Computed values

Calculations on ZnGeN2 (space group R3m) (at 6 GPa) with PET-OMAD-S+D3(BJ) (machine-learned potential) (remark: without LO-TO splitting) yield a highest optical phonon frequency at Γ of 806 cm⁻¹. As measured, ZnGeN2 (Pna21) at ambient pressure has a highest zone-centre phonon of 785.9 cm⁻¹ (single crystal, polarized micro-Raman).
With HSEsol, we obtain for In2SbAs (space group P-4m2) a computed bandgap of 0.00 eV. In experiments on InAs0.50Sb0.50 (alloy, zinc blende, F-43m), the band gap is 0.11 eV (film, 5 K, magneto-infrared transmission).